With LDA, we obtain for LaIr2B2N (space group I4/mmm, tetragonal) (uniaxially strained by +0.8% along [001]) a volume of 12.5 Å³ per atom.
Calculations on Pt2CuAl (space group P4/mmm, tetragonal) with PET-OMAD-S (machine-learned potential) yield a volume of 13.6 Å³ per atom.
With MS-PBEl, we obtain for L12 Ni3Ge (-4.5% (111) biaxial strain) a volume of 10.4 Å³ per atom.
With PBEsol, we obtain for RbNa4CuO2Se (space group P4/mmm, tetragonal) a volume of 21.6 Å³ per atom.
With PBEsol, we obtain for Cu2CdCl4 (space group P-42m, tetragonal) a volume of 22.7 Å³ per atom.
With BEEF-vdW, we obtain for ScZn3 (space group Fm-3m, cubic) a volume of 16.5 Å³ per atom.
Calculations on CuGaGe (space group F-43m, cubic) with PET-OMat-S (machine-learned potential) yield a volume of 16.9 Å³ per atom.
Calculations on MnHfO3 (space group R-3, rhombohedral) with MACE-MPA-0 (machine-learned potential) yield a volume of 12.8 Å³ per atom.
With LDA, we obtain for Na2MgHgF6 (space group R3, rhombohedral) a volume of 12.7 Å³ per atom.
Calculations on wolframite-type nickel(II) tungstate (+1.5% (010) biaxial strain) with HSE06 (remark: not the ground state) yield a volume of 10.9 Å³ per atom. As measured, unstrained NiWO4 (P2/c) has a volume of 10.65 Å³/atom (diffraction).
Calculations on body-centered cubic gold with SCAN yield a volume of 17.1 Å³ per atom. Experimentally, Au (Fm-3m) has a volume of 16.96 Å³/atom (diffraction).
With PBEsol, we obtain for LaSbS2F2 (space group Pmn2_1, orthorhombic) (+0.75% (001) biaxial strain) a volume of 18.7 Å³ per atom.
Calculations on Ca3Cu2Zn2P4 (space group P-3m1) (-4.5% uniaxial strain along [0001]) with MN15 yield a volume of 18.2 Å³ per atom. In experiments on unstrained Ca3Cu2Zn2P4 (P-3m1), the volume is 18.71 Å³/atom (diffraction).
With r2SCAN+rVV10, we obtain for KHg2InSe4 (space group I222, orthorhombic) a volume of 30.0 Å³ per atom.
With r2SCAN, we obtain for ordered Zn0.5Cd0.5O (space group P4/mmm, tetragonal) (uniaxially strained by +2.4% along [001]) a volume of 11.7 Å³ per atom.
Calculations on SrCaCdI6 (space group P312, trigonal) with r2SCAN+D3(BJ) yield a volume of 41.1 Å³ per atom.